Simulation summary

compound & symmetry & system & functional & result & measured \\
\hline
S$_{4}$O$_{7}$Cl$_{6}$ & C2 & - & r2SCAN+D4 & magnetic moment 0.00 μB/atom & - \\
PbIBr & Pnma & - & r2SCAN+rVV10 & volume 33.6 Å³/atom & - \\
NaBF$_{4}$ & F-43m & - & PBE & density 1.24 g/cm^3; cohesive energy 4.92 eV/atom & NaBF4 (orthorhombic, Cmcm): density = 2.47 g/cm³ \\
YAlH$_{6}$ & R-3m & - & r2SCAN & volume 8.4 Å³/atom & - \\
Cs$_{3}$AuSe & Cmcm & - & PBE & density 4.15 g/cm^3; E$_{hull}$ (compound itself excluded from the hull) 47 meV/atom; cohesive energy 2.29 eV/atom & - \\
K$_{2}$Ag$_{2}$F$_{9}$ & C2/m & - & r2SCAN & maximum local magnetic moment 0.38 μB; magnetization 0.00 T; FM stabilisation energy against the most favourable competing order -1 meV per magnetic atom & - \\
TlCl & Pnma & - & r2SCAN+rVV10 & volume 29.5 Å³/atom & TlCl (Pm-3m): volume = 29.68 Å³/atom (diffraction) \\
Li11Co6O18 & Fdd2 & - & r2SCAN+U & volume 8.1 Å³/atom & - \\
LiNiN & Pmc2$_{1}$ & - & r2SCAN & magnetic moment 0.00 μB/atom & - \\
LiBaAl$_{2}$Si$_{2}$ & P-3m1 & - & r2SCAN & calculated band gap 0.00 eV & - \\
Y$_{3}$Pd$_{4}$Si$_{4}$ & Immm & compare: mixture & PBEsol & GGA-PBEsol atomic volume 17.35 Å³/atom; formation energy calculated with the PBEsol functional -1.027 eV/atom & - \\
SrCaMn$_{2}$O$_{2}$S$_{2}$ & P3m1 & transition: Néel & r2SCAN fit to orders & paramagnetic Curie temperature θ$_{p}$ by total-energy mapping of magnetic orders -720 K & - \\